## Sc2FeRu4RhB2 in P4/mbm
r²SCAN results
resistivity times mean free path along worst axis: 34.3 ×10⁻¹⁶ Ω m²

## ScMnB4 in P6/mmm
r²SCAN results
magnetisation: 0.56 T
spin polarisation at Fermi level: 24 %

## KNaWF6 in P-31c
r2SCAN+U results
nearest neighbours (W–F): 1.98 Å
nearest neighbours (Na–F): 2.31 Å
nearest neighbours (K–F): 2.66 Å

## Ba3CaRu2O9 in P-3m1
r2SCAN with spin–orbit coupling results
magnetic anisotropy constant: 0.25 MJ/m³
magnetic anisotropy energy: 0.17 meV per magnetic atom

## Ba2Cu2SbP in P-6m2
r2SCAN+rVV10 results
electrons per atom (filled shells, Sb 5p): 4.6
band centre from the Fermi level (filled shells, Sb 5p): -2.63 eV
electrons per atom (filled shells, P 3p): 4.7
band centre from the Fermi level (filled shells, P 3p): -2.93 eV

## Fe6Zn2Ga in C2/m
r²SCAN results
quadrupole coupling size (Ga): 17.0 MHz
highest NQR line (Ga): 8.51 MHz

## FePt3 in I4/mmm
r²SCAN results
formation energy: -0.25 eV/atom
measured: FePt3 (Pm-3m): formation enthalpy -82.6 kJ/mol, or -0.214 eV per atom (give or take 0.024)

## La5MgZn4 in P4/mmm
r²SCAN results
remark: metallic, and in good metals electrons carry most of the heat
bulk over shear modulus: 1.85
longitudinal sound speed: 3.61 km/s
transverse sound speed: 2.02 km/s
mean sound speed: 2.25 km/s
Debye temperature: 222 K
minimum lattice thermal conductivity: 0.47 W/(m K)